Calculations on rock-salt lutetium nitride (on the r2SCAN structure) with CAM-B3LYP yield a calculated Eg^dir of 4.35 eV. Experiment gives LuN (Fm-3m) a smallest direct gap of 1.6 eV (optical interband edge).
With rev-vdW-DF2, we obtain for Mo2S3 (P21/m) a cell volume per atom of 16 Å3/atom. Experiment gives it a volume of 16.48 Å³/atom (diffraction).
Calculations on spinel CuRh2S4 with SCAN yield a formation enthalpy of -0.6 eV/atom.
Calculations on rock-salt titanium nitride with LAK (remark: without LO-TO splitting) yield a highest-frequency Γ mode without LO–TO splitting of 523 cm⁻¹.
Calculations on scheelite-type sodium periodate with r2SCAN+D4 yield a unit-cell edge length a of 5.283 Å and a c lattice constant of 11.745 Å. Experiment gives it a = 5.33, c = 11.95 Å (H0_4 type).
Calculations on LiInS2 (lithium thioindate) (Pna21) with GGA-PBEsol yield a unit-cell edge length a of 6.895 Å, a b-axis lattice constant of 8.048 Å and a c lattice constant of 6.479 Å. Measurements on LiInS2 (Pna21) find a = 6.874, b = 8.033, c = 6.462 Å (orthorhombic wurtzite-type (beta-NaFeO2 type), Pna21 setting, X-ray diffraction, on the paper's own axes).
Calculations on 1T-platinum disulfide (on the r2SCAN+rVV10 structure) with QSGW with the vertex yield a calculated Eg^dir of 1.44 eV.
Calculations on rock-salt europium sulfide (Fm-3m) with optB86b-vdW (remark: the same as its TO mode, since it is a metal in this method) yield a wavenumber of the LO mode at the zone centre of 214 cm⁻¹. When it is measured, the zone-centre LO phonon is 33 meV (approximate value).
Calculations on Ag3PO4 (P-43n) with r²SCAN yield a cell volume per atom of 14 Å3/atom. Measurements on it find a volume of 13.68 Å³/atom (diffraction).
Calculations on Bi1 O8 Se2 V1 (P21/c) with rVV10 yield a unit-cell edge length a of 6.856 Å, a b-axis lattice constant of 7.223 Å, a c lattice constant of 27.416 Å and a β of 90.40 °.
With revPBE+D3, we obtain for ScSI (Pmmn) (remark: it relaxed far from the starting structure) a formation enthalpy of -1.7 eV/atom.
With optB88-vdW, we obtain for diamond cubic Si (Fd-3m) (remark: the same as without the splitting, since it has no polar mode) a maximum phonon frequency at Γ with the non-analytical term correction of 503 cm⁻¹. Measurements on it find a zone-centre LO phonon of 520 cm⁻¹ (Raman scattering).
Calculations on CoP2 (cobalt diphosphide) (P21/c) with r2SCAN+D4 yield a calculated bandgap energy of 0.6 eV. In the lab, it shows a band gap of 0.34 eV (powder, temperature dependence of resistivity).
With r²SCAN, we obtain for zincblende magnesium sulfide a formation enthalpy of -1.6 eV/atom. In the lab, MgS (Fm-3m) shows a formation enthalpy of -346 kJ/mol (298.15 K).
With GGA-PBE, we obtain for Sn2Ta2O7 (Fd-3m) a cell volume per atom of 14 Å3/atom. In the lab, it shows a volume of 13.08 Å³/atom (diffraction).
With RPBE, we obtain for Cs5P5Se12 (P-4) a calculated Eg^dir of 1.73 eV. As measured, Cs5P5Se12 (P-4) has an optical gap of 2.17 eV (approximate, absorption edge).
Calculations on Dy3Ga5O12 garnet with r²SCAN yield a cell volume per atom of 12 Å3/atom. In the lab, it shows a volume of 11.65 Å³/atom (300 K, diffraction).
Calculations on monoclinic GaTe (C2/m) with PBE0 (remark: the highest of several in any direction) yield a wavenumber of the LO mode at the zone centre of 277 cm⁻¹.
With r2SCAN+D3, we obtain for InCl3 (C2/m) a cell volume per atom of 27 Å3/atom.
With LDA, we obtain for LiF (Fm-3m) a compression modulus of 87 GPa. In experiments on it, the bulk modulus is 67 GPa (rocksalt, adiabatic).
Calculations on As2 K3 S8 Sm1 (C2/c) with BLYP yield a cell volume per atom of 32 Å3/atom. As measured, As2 K3 S8 Sm1 (C2/c) has a volume of 27.49 Å³/atom (220 K, diffraction).
With optB88-vdW, we obtain for RbC8 (rubidium graphite) (Fddd) a longitudinal wave velocity vl of 8.79 km s⁻¹, a transverse sound velocity of 5.28 km s⁻¹ and a ΘD of 341 K. When it is measured, the Debye temperature is 361.9 K (calorimetric, low-temperature calorimetry).
With r2SCAN0, we obtain for CdO (cadmium oxide) (Fm-3m) a ΘD of 381 K. Experiment gives it a Debye temperature of 255 K (NaCl type, 298 K, diffraction, X-ray Debye-Waller factors).
Calculations on chalcopyrite cadmium silicon arsenide (on the r2SCAN structure) with evGW0 yield a calculated Eg^dir of 1.55 eV. Experiment gives it a band gap of 1.55 eV (chalcopyrite).